## NbTaN (P4/nmm, No. 129)
PET-OMAD-S (machine-learned potential) results
elastic stiffness c44: 78.43 GPa
Hill-averaged Poisson ratio: 0.320
longitudinal sound velocity v_l (polycrystalline): 5.412 km s⁻¹
polycrystalline transverse sound velocity: 2.786 km s⁻¹
Debye characteristic temperature from elastic data: 395.6 K

## Mg4SrBaSb4 (C2/m, No. 12)
LDA results
remark: doubtful: it includes the strain energy of another functional's geometry
E_f: -0.80 eV per atom

## zinc-blende SnC (F-43m)
vdW-DF-cx results
harmonic mean of the directional hole effective masses: 0.162 m_e

## cubic BAs
PBEsol results
length of lattice vector a: 4.778 Å
crystallographic density D_x: 5.221 g/cm3
mean distance to the closest neighbouring atom: 2.069 Å
shortest B–neighbor distance in the first coordination shell: 2.069 Å
longest B–neighbour distance in the first coordination sphere: 2.069 Å
measured: a = 4.777 Å (cubic, 298 K), density = 5.22 g/cm³

## ScGaAl2N4 (R3m)
PBEsol results
conduction-band effective mass: 0.53 m_e

## Tl3Lu (Pm-3m, No. 221)
LDA results
remark: doubtful
mean density of states in a window of roughly ±0.2 eV centred on E_F: 0.402 states/eV per atom
mean magnitude of the group velocity on the Fermi surface: 7.964 10⁵ m/s

## AlAs
PBEsol results
mean κ_lat (T = 300 K): 72.88 W/m·K
lattice thermal conductivity (κ_xx + κ_yy + κ_zz)/3 at 300 K with one isotope per element: 72.88 W/m·K
measured: thermal conductivity = 84 W/(m K) (bulk, approximate value)

## Ti2NiRh (P4/mmm, No. 123)
MACE-MPA-0 (machine-learned potential) results
lowest zone-center optical phonon frequency (negative if imaginary): 67.69 cm^-1

## ZnTe, external pressure of 2 GPa
GLLB-SC results
harmonic mean of the directional hole effective masses: 0.217 m_e
measured: ZnTe (zinc blende, F-43m) at ambient pressure: hole mass = 0.6 m_e (single value)

## B3 BeTe
PBEsol results
remark: without LO-TO splitting
maximum zone-center phonon frequency (no LO-TO splitting): 473 cm^-1
measured: BeTe (F-43m): highest zone-centre phonon = 461 cm⁻¹ (film, Raman scattering)

## MgHgS2 (P-4m2)
PET-OMAD-S (machine-learned potential) results
bulk modulus: 57 GPa

## AlSrGeH (P3m1, No. 156), biaxially strained by -1% in the (0001) plane
PBEsol on HSE06 bands + SOC results
directionally averaged electron mobility at 300 K: 156.4 cm2/V·s
μ_n (∥ strain plane, avg., 300 K): 213.4 cm2/V·s
electron mobility perpendicular to the strained plane at 300 K: 42.50 cm2/V·s
directionally averaged hole mobility at 300 K: 223.7 cm2/V·s
μ_h (strain-plane average, 300 K): 260.6 cm2/V·s
hole mobility μ_h normal to the plane of strain at 300 K: 150.0 cm2/V·s

## WTaSi (P3m1, No. 156)
PBEsol results
cell volume per atom: 16.3 Å³/atom

## Nb2HfZrN4 (P-6m2, No. 187)
PBEsol results
E_f: -1.56 eV per atom

## SnAgPd2 (P-6m2, No. 187)
PBEsol results
calculated E_gap: 0.00 eV

## wurtzite BP, biaxially strained by +1.6% in the (11-20) plane
PBE+rVV10L results
conduction-band effective mass: 0.35 m_e
measured: unstrained BP (zincblende, F-43m): electron mass = 0.67 m_e (300 K)